{"compound": "TiSnSSe3", "space_group": "Cm, No. 8", "system": "isolated sheet, 2 layers thick", "method": "rVV10", "theoretical E_gap [eV]": 0.0}
{"compound": "ScTaCo2Bi2", "space_group": "Pmn21, No. 31", "system": "(110) slab, slab thickness = 7.7 Å", "method": "HSE06 hybrid DFT", "valence band maximum below the vacuum level [eV]": 4.1}
{"compound": "ordered In0.875Al0.125P0.25Sb0.75", "space_group": "Pm, No. 6", "system": "hafnium-on-indium substitution (Hf_{In}) (site 3 of 7), 1-in-14 replacement", "method": "PET-OMat-S (machine-learned potential)", "ΔE_sub [eV]": 0.4}
{"compound": "Fe3In2Si3", "space_group": "P-1, No. 2", "method": "MS2", "remark": "doubtful: it includes the strain energy of another functional's geometry", "ΔHf [eV per atom]": 0.0}
{"compound": "Ti2Co3Ir3", "space_group": "R-3m", "method": "PBEsol+DMFT", "maximum PM-phase persistent d-shell moment [μ_B]": 0.389, "largest equal-time local magnetic moment of any d shell [μ_B]": 1.583, "quasiparticle mass renormalization": 1.440}
{"compound": "Ga5NAs4", "space_group": "Imm2, No. 44", "method": "DFT (PBEsol)", "lowest zone-centre optic mode frequency (negative when imaginary) [1/cm]": 60.89}
{"compound": "MgPb3S2SeTe", "space_group": "I4mm, No. 107", "method": "PET-OMat-S (machine-learned potential)", "ΔHf [eV per atom]": -0.6}
{"compound": "MnPtPd2", "space_group": "P4/mmm, No. 123", "method": "DFT (PBEsol)", "density of states N(E) averaged over approximately EF ± 0.4 eV [states/eV per atom]": 1.003, "spin polarization near EF [%]": 24.68, "highest spin magnetic moment among all atomic sites [μ_B]": 3.787}
{"compound": "Ca3InGa", "space_group": "Cmcm, No. 63", "system": "(001) slab, slab thickness = 10.5 Å", "method": "HSEsol", "work function Φ [eV]": 3.2}
{"compound": "ordered ZnS0.6Se0.4", "space_group": "Imm2, No. 44", "system": "(100) slab, slab thickness = 5.8 Å", "method": "HSE06 hybrid DFT", "theoretical minimum direct energy gap [eV]": 3.362}
{"compound": "MgLaCuGa", "space_group": "F-43m, No. 216", "method": "DFT-LDA", "density of states N(E) averaged over approximately EF ± 0.4 eV [states/eV per atom]": 0.417}
{"compound": "CdAs2", "space_group": "I4122", "system": "Mo substituting for Cd, 1 in 16", "method": "r²SCAN+rVV10", "total spin magnetic moment of the cell [μ_B]": 3.977, "highest spin magnetic moment among all atomic sites [μ_B]": 2.826}
{"compound": "Cu3Ge", "space_group": "Pm-3m, No. 221", "method": "HSE06 hybrid DFT", "theoretical E_gap [eV]": 0.0}
{"compound": "fcc Ni", "system": "(111) slab, slab thickness = 12.0 Å", "method": "DFT (PBEsol)", "total magnetic moment per atom [μB/atom]": 0.7}
{"compound": "ordered K0.2Na0.8I", "space_group": "Immm, No. 71", "system": "neutral iodine monovacancy (V_{I}) (site 2 of 3), 30-atom host supercell", "method": "HSE06 hybrid DFT", "theoretical largest Eg near the Fermi energy [eV]": 3.389, "theoretical HOMO-LUMO gap [eV]": 0.411, "total spin magnetic moment of the cell [μ_B]": 1, "highest spin magnetic moment among all atomic sites [μ_B]": 0.032}
{"compound": "Hf4Zr4C7N", "space_group": "Cm, No. 8", "system": "neutral carbon monovacancy (V_{C}) (site 3 of 7), 48-atom supercell, referenced to the pure elements", "method": "PET-OMat-S (machine-learned potential)", "energy of formation [eV]": 1.7}
{"compound": "AlSb", "space_group": "P42/mnm", "measured": "AlSb (F-43m): volume 28.86 Å³/atom (diffraction)", "method": "r²SCAN+D3(BJ)", "average volume per atom [Å³ per atom]": 31}
{"compound": "ScHf2Rh4Zn", "space_group": "R-3m, No. 166", "system": "(10-10) slab, slab thickness = 3.9 Å", "method": "r2SCAN meta-GGA", "density of states N(E) averaged over approximately EF ± 0.2 eV [states/eV per atom]": 0.571}
{"compound": "Pd2NiAu", "space_group": "R-3m, No. 166", "system": "(11-20) slab, slab thickness = 5.5 Å", "method": "HSE06 hybrid DFT", "theoretical E_gap [eV]": 0.0}
{"compound": "HfW2", "space_group": "P63/mmc, No. 194", "method": "r2SCAN meta-GGA", "a [Å]": 5.396, "lattice parameter c [Å]": 8.663}
{"compound": "CsTiO6I", "space_group": "P312", "system": "neutral O interstitial, 27-atom cell, from the pure elements", "method": "DFT-LDA", "remark": "doubtful: it includes the strain energy of another functional's geometry", "energy of formation [eV]": 0.3}
{"compound": "MgLaPd2Ga", "space_group": "I-4m2, No. 119", "system": "silicon-on-gallium substitution (Si_{Ga}), 1-in-5 replacement", "method": "r2SCAN meta-GGA", "density of states N(E) averaged over approximately EF ± 0.4 eV [states/eV per atom]": 0.572}
{"compound": "Zr3Pd2Zn", "space_group": "P4mm, No. 99", "system": "indium-on-palladium substitution (In_{Pd}) (13-fold site), 1-in-8 replacement", "method": "r2SCAN meta-GGA", "density of states N(E) averaged over approximately EF ± 0.4 eV [states/eV per atom]": 0.684}
{"compound": "CsRbBr2F2", "space_group": "I4mm", "system": "(100) surface, 8.3 Å film", "method": "HSEsol+SOC", "EA [eV]": 2.5}